orthorhombic La2NI2Cl (space group Ibam, orthorhombic)
functional: DD-r2SCANH with spin-orbit coupling
calculated band gap Eg: 4.39 eV

monoclinic Ge7SiAs8Se8 (space group C2/c, monoclinic)
functional: hybrid DFT (HSE06)
calculated band gap Eg: 2.32 eV

Cs2PdCl6 (space group I4/mmm)
functional: hybrid DFT (HSE06)
calculated band gap Eg: 1.83 eV

Ba2NI (space group R-3m)
functional: G0W0 with spin-orbit coupling
calculated band gap Eg: 2.07 eV

cubic Ca2IrH6 (space group Fm-3m, cubic)
functional: hybrid DFT (HSE06)
calculated band gap Eg: 0.00 eV

rhombohedral BaSn2O3 (space group R-3m, rhombohedral)
functional: hybrid DFT (HSE06)
calculated band gap Eg: 1.25 eV

rhombohedral Sc(H2PO2)3 (space group R-3, rhombohedral)
functional: hybrid DFT (HSE06)
calculated band gap Eg: 7.18 eV

triclinic Rb2Hg3Se4 (space group P-1, triclinic)
functional: G0W0 with spin-orbit coupling
calculated band gap Eg: 2.16 eV

orthorhombic TiNb4In (space group Cmmm, orthorhombic)
functional: DFT-PBEsol
calculated band gap Eg: 0.00 eV

tetragonal CsSrF3 (space group I4/mcm, tetragonal)
functional: hybrid DFT (HSE06)
calculated band gap Eg: 8.55 eV

hexagonal YAuSi (space group P6_3/mmc, hexagonal)
functional: DFT-PBE
calculated band gap Eg: 0.00 eV

rhombohedral Mg2P2Se6 (space group R-3, rhombohedral)
functional: hybrid DFT (HSE06)
calculated band gap Eg: 3.03 eV

hexagonal BaAl(BO3)F2 (space group P6_3/m, hexagonal)
functional: DFT (r2SCAN)
calculated band gap Eg: 7.21 eV
experiment: BaAl(BO3)F2 (P-62c): optical gap 7.52 eV (UV absorption edge)

triclinic YP12I3 (space group P-1, triclinic)
functional: r2SCAN+rVV10
calculated band gap Eg: 0.09 eV

cubic Li9NS3 (space group Pm-3m, cubic)
functional: hybrid DFT (HSE06)
calculated band gap Eg: 3.49 eV

tetragonal LaIrSb2 (space group P4/nmm, tetragonal)
functional: DFT (r2SCAN)
calculated band gap Eg: 0.00 eV